First-principles data

At the r²SCAN level, Sn$_3$PbTe$_4$ [Pm$\bar{3}$m, #221] (P = 3 GPa) shows an average volume per atom of 31.0 A^3/atom. At the MACE-MPA-0 (machine-learned potential) level, NpMn$_2$ [Fd$\bar{3}$m, #227] shows an average volume per atom of 15.8 A^3/atom. At the r²SCAN level, CaNiCl$_4$ [I4/mcm, #140] shows an average volume per atom of 22.2 A^3/atom. According to LAK, LiAlSiGeO$_6$ [P2, #3] has an average volume per atom of 13.9 A^3/atom. At the PBEsol level, Sr$_9$Cd$_4$Bi$_9$ [Pbam, #55] (biaxial ε$_∥$ = +1%, (010) plane) shows an average volume per atom of 34.1 A^3/atom. According to SevenNet-0 (machine-learned potential), EuMg$_2$AgSi [I4mm, #107] has an average volume per atom of 23.0 A^3/atom. According to PBEsol, SmMn$_2$Ga$_2$ [I4/mmm, #139] (remark: not the ground state) has an average volume per atom of 17.6 A^3/atom. According to r²SCAN, rhombohedral silver bismuth diselenide [R$\bar{3}$m, #166] has an average volume per atom of 24.8 A^3/atom. Measurements on it find a volume of 24.77 Å³/atom (diffraction). According to PET-OMat-S (machine-learned potential), Ca$_2$Fe$_2$N$_3$ [C2/m, #12] (uniaxially strained by -0.8% along [010]) has an average volume per atom of 12.7 A^3/atom. According to PBEsol+D3, Li$_2$PbF$_6$ (lithium hexafluoroplumbate(IV)) [R3, #146] has an average volume per atom of 12.3 A^3/atom. At the PET-MAD-S 1.6 (machine-learned potential) level, Rb$_3$NbCO$_8$ [Cm, #8] shows an average volume per atom of 17.4 A^3/atom. At the PET-OMat-S (machine-learned potential) level, SmCuO3 [Pm-3m] shows an average volume per atom of 11.1 A^3/atom. At the r²SCAN level, Rh$_4$CoAl$_5$ [P4/mmm, #123] shows an average volume per atom of 12.9 A^3/atom. According to rev-vdW-DF2, WNb$_2$S$_6$ [P$\bar{6}$m2, #187] has an average volume per atom of 19.2 A^3/atom. According to r²SCAN, Sc$_4$GeTe$_3$ [Cmmm, #65] (P2/m ordered phase) has an average volume per atom of 24.6 A^3/atom. According to BEEF-vdW, Pb$_5$SnS$_6$ [P2/m, #10] (P = 1.5 GPa) has an average volume per atom of 26.7 A^3/atom. According to PET-OMAD-S (machine-learned potential), LiNbIrAl [F$\bar{4}$3m, #216] has an average volume per atom of 14.3 A^3/atom. According to GFN1-xTB (tight binding), InGa$_4$PAs$_4$ [R3m, #160] (P = 6 GPa) has an average volume per atom of 22.1 A^3/atom. At the r²SCAN level, W3Mo4 [Fmm2] (-1.6% uniaxial strain along [001]) shows an average volume per atom of 15.7 A^3/atom. At the PBEsol level, K3AsP2 [C2/c] (-0.8% uniaxial strain along [100]) shows an average volume per atom of 32.2 A^3/atom. According to EAM (force field), Fe$_2$PtNi$_9$ [P4/mmm, #123] has an average volume per atom of 11.2 A^3/atom. At the HSE06 level, A15 Ti$_3$Ir shows an average volume per atom of 15.5 A^3/atom. In the lab, Ti3Ir (Pm-3n) shows a volume of 15.71 Å³/atom (diffraction). At the LDA level, GaP (gallium(III) phosphide) [R$\bar{3}$m, #166] shows an average volume per atom of 19.8 A^3/atom. In the lab, GaP (F-43m) shows a volume of 20.24 Å³/atom (diffraction). According to PBEsol, V5Ru4Co [P4/mmm] (-2.25% biaxial strain in the (001) plane) has an average volume per atom of 12.7 A^3/atom. According to r2SCAN+rVV10, ZrSnTe$_{10}$ [Amm2, #38] (P = 2 GPa) has an average volume per atom of 31.8 A^3/atom. At the MS0 level, Ba$_2$CdSe$_2$F$_2$ [P$\bar{4}$m2, #115] shows an average volume per atom of 25.3 A^3/atom. According to SevenNet-l3i5 (machine-learned potential), KTmSe$_2$ [R$\bar{3}$m, #166] has an average volume per atom of 28.9 A^3/atom. According to r²SCAN, Ti$_2$VNi$_3$ [R$\bar{3}$m, #166] (uniaxially strained by +1% along [1$\bar{1}$00]) has an average volume per atom of 13.0 A^3/atom. According to SevenNet-l3i5 (machine-learned potential), Br4 Cs2 I2 W1 [No. 139] has an average volume per atom of 40.3 A^3/atom. According to r²SCAN, MgMn$_2$HfO$_6$ [R3, #146] has an average volume per atom of 10.7 A^3/atom. According to SevenNet-0 (machine-learned potential), Mg$_2$ScSbO$_6$ [R3, #146] has an average volume per atom of 11.4 A^3/atom. At the PBEsol level, Cr6CoRh [P-4m2] shows an average volume per atom of 11.5 A^3/atom.